r²SCAN+D3(BJ) predicts that Mo1 Nb1 Se6 W1 (Cm, #8) has a lattice constant a of 12.89 Å, a lattice constant b of 3.363 Å, a lattice constant c of 10.07 Å, a density of 7.499 g/cm³, a mean distance to the nearest neighbour of 2.534 Å and a β of the conventional cell of 120.8 °.
MACE-MPA-0 (machine-learned potential) gives alpha-boron (+1.6% uniaxial strain parallel to [11-20]) a volume of 7.2 Å³ per atom. In experiments on unstrained B (R-3m), the volume is 7.32 Å³/atom (diffraction).
MACE-MPA-0 (machine-learned potential) gives Ir1 Mo4 Ni1 Pt2 (Amm2, #38) a formation energy of -0.14 eV per atom.
PBEsol+SOC gives Cr2 Rh3 (I4/mmm, #139) a computed band gap of 0.00 eV.
PET-OMAD-S (machine-learned potential) predicts that Ag1 As2 Na5 S8 (Pm, #6) (-1.5% uniaxial strain parallel to [010]) has a volume of 25.3 Å³ per atom.
LDA gives Cu8 Li1 (I4/mmm, #139) a computed band gap of 0.00 eV.
r2SCAN gives Cs1 K1 Se1 (P4/nmm, #129) a hole mass (harmonic mean over directions) of 1.740 m_e and a median energy of the optical transitions of 5.737 eV.
r2SCAN predicts that H6 La1 Rh1 (R-3m, #166) has a volume of 9.3 Å³ per atom.
r2SCAN gives Ca1 La2 O4 (Fd-3m, #227) (in the CaY₂O₄ lattice) a Poisson's ratio (Hill average) of 0.478, a longitudinal speed of sound in a polycrystal of 5.836 km/s, a transverse speed of sound in a polycrystal of 1.206 km/s and an elastic Debye temperature of 163.5 K.
LDA predicts that O4 Te1 Tl2 (I4/mmm, #139) has a volume of 15.2 Å³ per atom.
SevenNet-0 (machine-learned potential) predicts that RbScTe2 (P63/mmc) has a shear modulus (Hill average) of 11.74 GPa, a Young's modulus (Hill average) of 30.49 GPa, an elastic constant C11 of 39.82 GPa, an elastic constant C12 of 16.34 GPa, an elastic constant C13 of 17.79 GPa and an elastic constant C33 of 44.40 GPa.
r²SCAN+rVV10 gives C₆H₁₄N₈NiO₂ (P2₁/c, #14) a lattice constant a of 5.445 Å, a lattice constant b of 6.609 Å, a density of 1.816 g/cm³, a mean distance to the nearest neighbour of 1.168 Å, a β of the conventional cell of 97.07 ° and a shortest distance from H to its first shell of neighbours of 1.014 Å. Experiment gives it a = 5.438, b = 6.677, c = 15.437 Å (single crystal, 100 K, single-crystal X-ray diffraction, on the paper's own axes).
r²SCAN+SOC gives Au1 Cu1 Zn2 (Pmmn, #59) ((001) biaxial strain, ε = -0.8%) a computed band gap of 0.00 eV.
HSE06 gives Hf1 Se1 Sn1 Te3 (Pm, #6) (remark: doubtful: it includes the strain energy of another functional's geometry) a formation energy of -0.64 eV per atom.
PBEsol gives Y3CoGaS7 (P63) (spins alternating (0001) planes) a volume of 19.3 Å³ per atom.
LAK predicts that Cr1 Ni2 Rh1 (F222, #22) has a density of states within about 0.4 eV of the Fermi level of 0.978 states/eV per atom, a spin polarisation near the Fermi level of -27.28 % and a largest spin moment on one atom of 3.049 μB.
PBEsol predicts that Al4 Cu1 Ni2 (C2/m, #12) has a computed band gap of 0.00 eV.
MACE-MPA-0 (machine-learned potential) predicts that Pd7 V1 (Fm-3m, #225) has a volume of 15.2 Å³ per atom.
rMS-RPBEl predicts that MnP-type molybdenum monoarsenide has a density of states within about 0.2 eV of the Fermi level of 0.543 states/eV per atom.
r²SCAN+SOC predicts that Cd1 Li2 S1 Te1 (P3m1, #156) ((0001) biaxial strain, ε = +1.5%) has a hole mass (harmonic mean over directions) of 0.352 m_e.
PBEsol predicts that Ge1 In1 Sb1 (Cm, #8) has a formation energy of 0.08 eV per atom.
PBEsol predicts that Co2AuAl4 (Imm2) has a density of states within about 0.2 eV of the Fermi level of 0.514 states/eV per atom, a shear modulus (Hill average) of 47.80 GPa, a Young's modulus (Hill average) of 129.1 GPa, a Poisson's ratio (Hill average) of 0.350, a longitudinal speed of sound in a polycrystal of 5.285 km/s and a transverse speed of sound in a polycrystal of 2.536 km/s.
r2SCAN predicts that Ca2FeNi3P4 (P-4m2) (remark: not the ground state) has a net magnetic moment of 0.25 μB per atom.
r²SCAN+rVV10 gives Ag4Fe2Sn2Se7S (Pm) (at 2 GPa) a computed smallest direct gap of 0.583 eV.